{"formula": "AlInGa₂Zn₂O₈", "sg": "Pm", "case": "-1.5% [100] uniaxial strain", "xc": "PET-OMat-S (machine-learned potential)", "volume per atom [Å3/atom]": 11.3}
{"formula": "wurtzite GaN", "sg": "P6₃mc", "xc": "GW (G₀W₀@PBE)", "calculated direct band gap [eV]": 2.907, "experiment": "band gap 3.34 eV"}
{"formula": "InGa₅N₆", "sg": "Cm", "case": "+1% [100] uniaxial strain", "xc": "PBE0@PBE", "calculated bandgap energy [eV]": 3.04}
{"formula": "GeSi₅N₈", "sg": "Pm", "case": "+3% equibiaxial strain in (001)", "xc": "GGA-PBEsol", "volume per atom [Å3/atom]": 11.2}
{"formula": "PbHgS₂", "sg": "P6̄m2", "xc": "rVV10", "volume per atom [Å3/atom]": 33.0}
{"formula": "Zr₄S₅Se₃", "sg": "Cm", "xc": "SevenNet-0 (machine-learned potential)", "lowest q = 0 optical phonon frequency ν_opt (minus sign if imaginary) [1/cm]": 49.68}
{"formula": "ZrSiO₄", "sg": "F4̄3m", "xc": "GGA-PBE", "a-axis length [Å]": 8.282, "crystal density [g cm⁻³]": 2.143, "mean NN distance [Å]": 1.686, "experiment": "ZrSiO4 (zircon, I41/amd): density 4.5 g/cm³ (approximate theoretical density)"}
{"formula": "CoCu3Al8", "sg": "C2", "xc": "GGA-PBEsol", "volume per atom [Å3/atom]": 14.2}
{"formula": "CuGaO₂", "sg": "Cmc2₁", "case": "at a pressure of 10 GPa", "xc": "PET-OMat-S (machine-learned potential)", "volume per atom [Å3/atom]": 11.1, "experiment": "CuGaO2 (R-3m) at ambient pressure: volume 11.32 Å³/atom (diffraction)"}
{"formula": "HfW2TiO8", "sg": "P2/m", "case": "-1.2% biaxial strain in the (001) plane", "xc": "PET-OMat-S (machine-learned potential)", "remark": "doubtful: it relaxed to a cell whose proportions differ from the given one's by over 8%", "strain energy Es [meV/atom]": 2.855, "half-trace of the in-plane stress tensor (compression negative) [GPa]": -3.177}
{"formula": "Rb₂PbSeSO₆", "sg": "R3̄m", "xc": "GGA-PBEsol", "remark": "doubtful", "orientationally averaged effective hole mass (harmonic average) [m₀]": 5.243}
{"formula": "NaCuO", "sg": "P4/mmm", "xc": "WC", "volume per atom [Å3/atom]": 13.9, "experiment": "NaCuO (I4/m): volume 15.31 Å³/atom (diffraction)"}
{"formula": "Mg₂Zn₄Se₃Te₃", "sg": "P3m1", "xc": "MACE-MPA-0+D3(BJ) (machine-learned potential)", "lowest q = 0 optical phonon frequency ν_opt (minus sign if imaginary) [1/cm]": 22.87}
{"formula": "Cd3In2GeO8", "sg": "Cm", "case": "-0.5% biaxial strain in the (001) plane", "xc": "GGA-PBEsol", "longest O bond length in the first coordination shell [Å]": 2.251, "(001) out-of-plane strain [%]": 0.791}
{"formula": "ilmenite-type LiTaO₃", "sg": "R3̄", "xc": "GGA-PBE", "orientationally averaged effective hole mass (harmonic average) [m₀]": 1.783}
{"formula": "TaNb₃As₂P₂", "sg": "Pmm2", "xc": "PET-MAD-S 1.6 (machine-learned potential)", "lowest q = 0 optical phonon frequency ν_opt (minus sign if imaginary) [1/cm]": 72.43}